Simulation summary

r2SCAN meta-GGA predicts that MnNb5 (Cmmm, No. 65) has a cell volume per atom of 16.7 A^3/atom.
HSE12 predicts that a sheet of Po2Bi2S (two layers, turned 180°, Po over Po) has a CBM depth below vacuum of 4.20 eV.
DFT (PBEsol) predicts that HgCdSSe (R3m) has a cell volume per atom of 26.9 A^3/atom.
r2SCAN meta-GGA predicts that PtIr3Ba2 (R-3m, No. 166) has a C33 of 202.9 GPa, a C44 of 57.06 GPa, a highest zone-center phonon frequency of the computed cell of 159.2 cm⁻¹, an isotropic Poisson ratio (VRH) of 0.353, a longitudinal sound velocity vl (polycrystalline) of 3.732 km s⁻¹ and a S-wave velocity of the polycrystalline material of 1.780 km s⁻¹.
optPBE-vdW predicts that CdSnTe2 (P63mc, No. 186) has a cell volume per atom of 39.1 A^3/atom.
PET-MAD-S 1.6 (machine-learned potential) predicts that InAu3Cu3Ag (P3m1, No. 156) (superlattice, 2/2 stacking) has a Hill shear modulus of 21.02 GPa, a Young's modulus E in the Hill approximation of 59.16 GPa, an isotropic Poisson ratio (VRH) of 0.407, a longitudinal sound velocity vl (polycrystalline) of 3.209 km s⁻¹, a S-wave velocity of the polycrystalline material of 1.272 km s⁻¹ and a Debye temperature from elastic constants of 170.1 K.
r2SCAN meta-GGA predicts that ordered In0.5Ga0.5P (P3m1, No. 156) (superlattice, 3/3 stacking) has a bulk modulus B0 of 75 GPa.
HSE06 hybrid DFT predicts that α-Ta2C (P-3m1, No. 164) has a theoretical energy gap of 0.00 eV. Measurements on it find a band gap of 0 eV (a metal, no gap).
HSE06+D3(BJ) gives Zr2TiSnS2Se6 (Cm) (1 + 1 superlattice) a heat of formation of -1.22 eV per atom.
WC gives L12 Ni3Sn (Pm-3m, No. 221) an electronic DOS in a window of about ±0.4 eV centered on the Fermi energy of 0.853 states/eV per atom.
r2SCAN meta-GGA gives AuAgK2Rb2P2 (Pm, No. 6) (superlattice, 2/2 stacking) a cell volume per atom of 29.7 A^3/atom.
r2SCAN meta-GGA gives SnCr3 (Pm-3n, No. 223) a cell volume per atom of 13.5 A^3/atom.
PET-OMat-S (machine-learned potential) gives SnAg3 (I4/mmm, No. 139) a heat of formation of -0.01 eV per atom. As measured, SnAg3 (Pmmn) has a formation enthalpy of -16.8 kJ/mol (298 K).
r2SCAN meta-GGA predicts that Ni2CuAuSn8 (P4/mmm) (2 + 2 superlattice) has a calculated density of 8.375 g/cm^3, an average distance from each atom to its closest neighbor of 2.745 angstrom, an a-axis lattice constant of 4.490 angstrom, a c-axis length of 26.11 angstrom, an average distance from Au to its 8 nearest neighbors of 2.879 angstrom and an average distance from Cu to its 8 nearest neighbors of 2.767 angstrom.
DFT (PBEsol) gives Sb3Te2 (R-3m, No. 166) an electronic DOS in a window of about ±0.4 eV centered on the Fermi energy of 0.537 states/eV per atom.
r2SCAN meta-GGA gives Ti6AlSn (P-3m1) (2 + 2 superlattice) a cell volume per atom of 17.2 A^3/atom.
PBEsol+DMFT gives Pt2Co (I4/mmm, No. 139) a largest persistent d-electron local moment in the paramagnet of 1.441 μ_B, a maximum equal-time d-shell moment of 1.853 μ_B and a mass enhancement factor of 2.725.
DFT (PBEsol) gives BaSi2 (P6/mmm, No. 191) (remark: doubtful: differences from other cells or methods may come from unequal k-meshes, smearings or other settings) a bulk modulus B0 of 56 GPa. Measurements on BaSi2 (Pnma) find a bulk modulus of 27.9 GPa.
DFT (PBEsol) gives Ca4AgAuN2 (C2/m) (2 + 2 superlattice) a cell volume per atom of 19.4 A^3/atom.
PBEsol+DMFT gives Ni3Pd (P63/mmc, No. 194) a largest persistent d-electron local moment in the paramagnet of 0.471 μ_B, a maximum equal-time d-shell moment of 1.045 μ_B and a mass enhancement factor of 2.805.
r2SCAN meta-GGA predicts that YPtNiIn (P63mc) has a calculated density of 10.01 g/cm^3, an average distance from each atom to its closest neighbor of 2.749 angstrom, an a-axis lattice constant of 4.485 angstrom, a c-axis length of 8.713 angstrom and an average distance from Ni to its 11 nearest neighbors of 2.881 angstrom.
PET-MAD-S 1.6 (machine-learned potential) predicts that AlGaSe3 (Pmm2) (1 + 1 superlattice) has a Hill shear modulus of 21.73 GPa, a Young's modulus E in the Hill approximation of 53.33 GPa, an isotropic Poisson ratio (VRH) of 0.227, a longitudinal sound velocity vl (polycrystalline) of 3.748 km s⁻¹, a S-wave velocity of the polycrystalline material of 2.228 km s⁻¹ and a Debye temperature from elastic constants of 250.2 K.
r2SCAN meta-GGA gives AlZrHf (Amm2, No. 38) (superlattice, 1/1 stacking) an electronic DOS in a window of about ±0.4 eV centered on the Fermi energy of 0.791 states/eV per atom.
rev-vdW-DF2 predicts that SnPbO2 (Pmn21) (2 + 2 superlattice) has an electron effective mass of 0.35 m₀.